DFT results

According to r2SCAN+rVV10, the (101) face of tetragonal sodium thiophosphate has an ionization potential of 4.48 eV.
According to r2SCAN+U+rVV10, Ba8Y4CuMo3O24 (space group I4/m) has an energy of formation of -3.00 eV per atom.
According to DFT (r2SCAN), cobalt gallium sulfide (Co5GaS8) (space group F-43m, #216) has an energy of formation of -0.57 eV per atom.
At the DFT (r2SCAN) level, the Tb-Rh-Cd compound Tb3Rh2Cd3 (space group P-62m, #189) shows a volume of 22.4 Å³ per atom.
At the hybrid DFT (HSE06) level, Ba3Sr4O7 (space group R-3m) shows a theoretical least direct gap of 4.05 eV.
At the r2SCAN, initial state alone level, wurtzite-derived Mg2SbN3 (space group Cmc21, #36) (element: N) shows a mean initial-state estimate of the N 1s binding energy of 394.16 eV and a range of the initial-state estimates of N 1s over the sites of 1.06 eV.
According to DFT (r2SCAN), CaTaN2 (space group R-3m) has a logarithmic mean energy of the phonons that couple in r2SCAN of 18.0 meV, a London penetration depth without defects in r2SCAN of 55 nm, a coherence length without defects in r2SCAN of 22 nm, a spread of the superconducting gap over the Fermi surface in r2SCAN of 26 % and a product of λ and the phonons' mean square energy in r2SCAN of 1296 meV².
At the DFT (r2SCAN) level, CuGaSeS (space group Cc, #9) shows a bulk modulus of 77 GPa.
According to DFT (r2SCAN), the (10-11) surface of Ti4GeN3 (space group P63/mmc) has a surface energy of 1.84 J/m².
At the DFT (r2SCAN) level, the Sc-Co-Ga compound ScCoGa4 (space group Cmcm, #63) shows a volume of 15.7 Å³ per atom.
According to DFT (r2SCAN), Ag4As2O5 (space group Pnna, #52) has an electronic permittivity by r2SCAN of 5.19.
According to evGW0 from r2SCAN, HgZn2Te2Se (space group Cmc21, #36) has a least direct gap by evGW0 of 1.67 eV.
According to DFT (r2SCAN), B2 YRh has an energy of formation of -0.88 eV per atom. In experiments on it, the formation enthalpy is -152 kJ/mol.
According to HSEsol, BiSbTe (space group Pnma, #62) has a density of 8.01 g/cm³ and an energy above competing phases of 59 meV/atom.
According to r2SCAN with independent particles and HSE06's gap, magnesium zinc telluride (MgZn2Te3) (space group Cc, #9) (gap: HSE06, wavelength: 365, thickness: 500) has a spread of the onset of absorption between polarisations of 0.02 eV, an absorption coefficient at 365 nm of 11.24 per μm, a limiting solar efficiency of a film 500 nm thick of 11.8 % and an electronic permittivity by independent particles of 6.55.
At the r2SCAN+U level, PbCuAsO4 (space group P-1) shows a shear modulus of 18 GPa and a Young's modulus of 44 GPa.
At the DFT (r2SCAN) level, the (01-12) face of Ag6SbF12 (space group R-3, #148) shows a work function of 6.34 eV.
At the hybrid DFT (HSE06) level, BaCd2Cl6 (space group P-31m) shows a theoretical band gap of 5.35 eV.
According to DFT (r2SCAN), zirconium niobium hydride (ZrNbH4) (space group P4/mmm, #123) has a net moment of 0.00 μB per atom.
At the DFT (r2SCAN) level, the (101) face of ordered Ba0.5Ca0.5Te2 (space group I422, #97) shows a surface energy of 0.35 J/m².
At the derived from G0W0 from HSE06 level, niningerite (magnesium sulfide) shows a widening of HSE06's gap by G0W0 of 1.14 eV.
According to DFT (r2SCAN), NiTi4S8 (space group C2/m) has a shear modulus of 47 GPa and a Young's modulus of 113 GPa.
According to DFT (r2SCAN), cesium tetrathioarsenate (space group I-43m, #217) has a volume of 36.9 Å³ per atom.
At the the RPA on a reaction (on r2SCAN's orbitals) level, lithium magnesium hydride (Li2MgH4) (space group Cmmm, #65) (reaction: release_H2) shows an energy to give off H2 by the RPA of 0.58 eV per molecule.
According to DFT (r2SCAN), the (011) surface of Li2B2S5 (space group Cmcm) has a surface energy of 0.13 J/m².
At the DFT (r2SCAN) level, HfCu4Si2 (space group P42/mnm) shows a net moment of 0.00 μB per atom.
According to DFT (r2SCAN), the Fe-Pt compound Fe4Pt (space group R-3m, #166) has a volume of 12.7 Å³ per atom.
At the DFT (r2SCAN) level, TiZn2Sn (space group P4/mmm) shows an energy of formation of -0.21 eV per atom.
At the DFT (r2SCAN) level, the (100) face of Mn-Ni compound MnNi2 (space group Cmmm, #65) shows a surface energy of 2.11 J/m².
At the DFT (r2SCAN) level, the (100) face of barium lutetium sulfide (BaLu2S4) (space group Pnma, #62) shows a surface energy of 0.66 J/m².
According to r2SCAN+rVV10, indium aluminum antimonide (In2AlSb3) (space group I-4m2, #119) has a theoretical least direct gap of 0.69 eV.
At the DFT (r2SCAN) level, the Dy-Co-Cd compound Dy4CoCd (space group F-43m, #216) (remark: 4f moments left out) shows a net moment of 0.00 μB per atom.